First-principles data

MgO by DFT (r2SCAN) => density 3.60 g/cm³, energy above competing phases -1570 meV/atom, cohesive energy 5.25 eV/atom; vs measured: density = 3.58 g/cm³ (Irtran 5), cohesive energy = 5.2 eV per atom (with the zero-point energy taken out)